Calculated properties

According to PBEsol, Ta6NbC7 in R-3m, #166 (at a pressure of 9 GPa) has a change in volume of -2.471 %.
At the optB88-vdW level, Ga3P2As in I-4m2, #119 shows a calculated smallest direct gap of 0.925 eV.
According to r2SCAN, SnC3O8 in C2 has a calculated band gap of 3.64 eV.
According to MACE-MPA-0 (machine-learned potential), PtPdSi2 in Pmn21, #31 has a shear modulus (Hill average) of 64.81 GPa, a Young's modulus (Hill average) of 172.0 GPa, a Poisson's ratio (Hill average) of 0.327, a longitudinal speed of sound in a polycrystal of 5.037 km/s, a transverse speed of sound in a polycrystal of 2.555 km/s and an elastic Debye temperature of 346.0 K.
At the PBE level, TiN (under biaxial strain of +1.6% in the (111) plane) shows a volume of 9.8 Å³/atom. Experimentally, unstrained TiN (Fm-3m) has a volume of 9.51 Å³/atom (diffraction).
At the SevenNet-l3i5 (machine-learned potential) level, HfWGa6 in C2/m, #12 (remark: without LO-TO splitting) shows a highest zone-center phonon of 197 cm-1.
According to PBE, Sn2Si3C5 in R3m, #160 has a hole mass (harmonic mean over directions) of 0.567 m_e.
At the PBE level, Ti2CN in P4/mmm, #123 (under biaxial strain of +1.5% in the (100) plane) shows a volume of 10.1 Å³/atom.
At the AM05 level, Zn2SeTe in P3m1 shows a lowest optical phonon at the zone centre (negative if imaginary) of 40.96 cm⁻¹.
At the GW (G0W0 from PBE) level, SrLaGaO4 in I4mm (+2% uniaxial strain along [110]) shows a calculated band gap of 5.31 eV.
At the SevenNet-0 (machine-learned potential) level, Sr2TiN2F2 in I4/mmm, #139 shows a lowest optical phonon at the zone centre (negative if imaginary) of -319.1 cm⁻¹.
According to EAM (force field), AuCuAl4 in Cccm, #66 (+2.4% [100] uniaxial strain) has a volume of 17.3 Å³/atom.
According to r2SCAN, Mg2CdZn5O8 in Cm, #8 has a volume of 12.4 Å³/atom.
At the rev-vdW-DF2 level, SbAlO3 in P4mm, #99 (at a pressure of 2 GPa) shows a change in volume of -1.817 %.
At the PBEsol level, Y2GeO5 in C2/c, #15 (under biaxial strain of +1.2% in the (100) plane) shows an energy relative to the unstrained cell of 1.250 meV/atom and a mean in-plane stress, positive in tension of 1.455 GPa.
At the PBE+rVV10L level, InCuF2Cl2 in P4mm, #99 shows a calculated band gap of 0.00 eV.
According to MACE-MPA-0 (machine-learned potential), NbMoB4 in Pmmm has a lowest optical phonon at the zone centre (negative if imaginary) of 106.0 cm⁻¹.
According to rev-vdW-DF2, hexagonal MoTe2 (under biaxial strain of -1% in the (0001) plane) has a lowest optical phonon at the zone centre (negative if imaginary) of 24.68 cm⁻¹.
According to WC, VTaNb2N4 in P-6m2, #187 (P-6m2 ordering, 9% unlike pairs) (remark: doubtful: it includes the strain energy of another functional's geometry) has an energy relative to the P3m1 order with 9% unlike pairs of -0.086 meV/atom.
At the PBE level, an isolated sheet of Sb2SeTe2 (remark: without LO-TO splitting) shows a highest zone-center phonon of 178 cm-1.
At the PBE level, Ti6BSi2 in P-62m, #189 (under biaxial strain of +3% in the (0001) plane) shows a volume of 15.2 Å³/atom. In the lab, unstrained Ti6BSi2 (P-62m) shows a volume of 14.86 Å³/atom (diffraction).
At the non-SCC DFTB (tight binding) level, quartz (SiO2) in P3121, #152 (under biaxial strain of +0.75% in the (0001) plane) shows an energy relative to the unstrained cell of 0.325 meV/atom and a mean in-plane stress, positive in tension of 0.554 GPa.
At the r²SCAN+D3(BJ) level, MoReS2Se2 in P-6m2 (+1% biaxial strain in the (0001) plane, other dimensions held) shows a mean distance to the nearest neighbour of 2.467 Å, a shortest distance from S to its first shell of neighbours of 2.417 Å and a longest distance from S to its first shell of neighbours of 2.417 Å.
At the SevenNet-l3i5 (machine-learned potential) level, NiTa2 in Fm-3m shows a volume of 17.1 Å³/atom. In the lab, NiTa2 (I4/mcm) shows a volume of 15.69 Å³/atom (diffraction).